Measurements on unstrained BiFeO3 (R3c) find a volume of 12.46 Å³/atom (298 K, diffraction). With DFT-PBEsol, we obtain for rhombohedral BiFeO3 [R3c] (-2% uniaxial strain along [1-100]) a volume per atom of 12.1 Å3/atom. With DFT-PBEsol, we obtain for cubic perovskite cesium magnesium fluoride a volume per atom of 14.6 Å3/atom. Experiment gives AgAuZn2 (Fm-3m) a volume of 15.60 Å³/atom (diffraction). With DFT-PBE, we obtain for L21 AgAuZn$_{2}$ a volume per atom of 16.1 Å3/atom. In the lab, unstrained PVO4 (Cmcm) shows a volume of 10.65 Å³/atom (diffraction). Calculations on CrVO4-type PVO4 [Cmcm] (-1.5% biaxial strain in the (001) plane) with DFT-PBEsol yield a volume per atom of 10.5 Å3/atom.